Simulation summary

rSCAN run on PbGeSi14 (P-4m2) (remark: doubtful: it includes the strain energy of another functional's geometry) finished: enthalpy of formation = 0.1 eV/atom
optB88-vdW run on monoclinic InSe (C2/m) finished: m_e* = 0.21 mₑ [measured: InSe (phase not stated): electron mass 0.143 m_e]
revPBE+D3(BJ) run on KAu3S2 (C2/m), +0.75% uniaxial strain along [001] finished: computed direct band gap = 1.352 eV
optB88-vdW run on MoVS2Se2 (P-6m2) (remark: doubtful: it includes the strain energy of another functional's geometry) finished: enthalpy of formation = -0.9 eV/atom
GGA-PBEsol run on Sn4GeSiO8 (P3m1) finished: enthalpy of formation = -1.5 eV/atom
GGA-PBE run on Ta3NbO10 (Pm), -0.5% uniaxial strain parallel to [010] finished: longest Nb–neighbour distance in the first coordination sphere = 2.261 Å, mean lateral strain ε_lat = 0.050 %
r²SCAN run on L12 ScIr3 (Pm-3m) finished: B_0 = 265 GPa
SCAN run on BaCaZr2O6 (I-42m), in the BaSrZr2O6 lattice finished: computed band gap = 4.2 eV
HSE06@PBE run on WN2 (Fd-3m), +1.5% uniaxial strain parallel to [001] finished: computed direct band gap = 1.537 eV
rev-vdW-DF2 run on CaH4ZnO4, 2D sheet finished: conduction band minimum below the vacuum level = 1.0 eV
GGA-PBE run on Nb2O5 (Pbam), (010) biaxial strain, ε = -0.75% (remark: doubtful) finished: directional harmonic mean hole mass ⟨1/m_h*⟩⁻¹ = 4.707 mₑ
PBE+D3(BJ) run on GaAl2PAs2 (I-4m2), +3% biaxial strain in the (001) plane finished: mean atomic volume = 23 A^3/atom
rev-vdW-DF2 run on tolbachite (CuCl2) (C2/m), applied [100]–[010] shear of +3% finished: mean nearest-neighbor separation = 2.284 Å, shortest center-to-vertex distance in the Cu coordination polyhedron = 2.284 Å, longest Cu–neighbour distance in the first coordination sphere = 2.290 Å
HSEsol run on HgTe (F-43m) finished: computed band gap = 0.0 eV [measured: band gap 0 eV (a semimetal, at an unstated temperature)]
GGA-PBEsol run on ReSO6 (I4/mmm), P = 7.5 GPa finished: mean atomic volume = 11 A^3/atom
GGA-PBE run on LaGaSc2O6 (R3), (10-10) biaxial strain, ε = -1.2% finished: E_strain = 2.615 meV per atom, mean in-plane stress (negative in compression) = -2.899 GPa
DFT-LDA run on Ta2SSe3 (Pm) (remark: doubtful: the average over energy may be far from the value at the Fermi level itself, and can even change the other way) finished: density of electronic states g(E) within roughly 0.4 eV on either side of the Fermi level = 0.624 states/eV per atom
GGA-PBEsol run on AgSn (R-3m) finished: enthalpy of formation = 0.0 eV/atom
GGA-PBEsol run on CoBrCl, sheet finished: lowest zone-center optical phonon frequency (negative if imaginary) = -82.22 cm^-1
rev-vdW-DF2 run on pyrite PdSe2, -3% uniaxial strain parallel to [111] finished: computed band gap = 0.0 eV [measured: unstrained PdSe2 (layered pentagonal, Pbca): band gap 0.5 eV (optical transmission and reflection)]
GGA-PBE run on Cu4InAu3Sn4 (P4mm), (001) biaxial strain, ε = +1.6% finished: density of electronic states g(E) within roughly 0.4 eV on either side of the Fermi level = 0.337 states/eV per atom, mean in-plane stress (negative in compression) = 1.588 GPa
GGA-PBEsol run on B2 ScAg finished: mean atomic volume = 19 A^3/atom [measured: volume 19.86 Å³/atom (diffraction)]
DFT-LDA run on In2AlPAs2 (Cm) finished: length of lattice vector a = 13.64 Å, b-axis lattice constant = 4.130 Å, lattice parameter c = 5.828 Å, theoretical density = 4.888 g cm⁻³, mean nearest-neighbor separation = 2.443 Å, lattice parameter β (conventional cell) = 115.1 degrees
GW (G0W0 from PBE) run on InGaAl2N4 (P3m1) finished: computed band gap = 2.0 eV